Simulation summary

Calculations on BaY2CuO5 in Pnma with RPBE yield a spin contribution to the Cu magnetic moment of 0.55 Bohr magnetons. Experimentally, it has an ordered moment of 0.55 μB (orthorhombic Pnma, for Cu, neutron diffraction).